How well do first-principles methods describe NpP (Fm-3m)?

Lattice constant a: expt.: 5.61 Å (NaCl type); 5.615 Å (300 K) | calculated: GGA-PBEsol 5.521 Å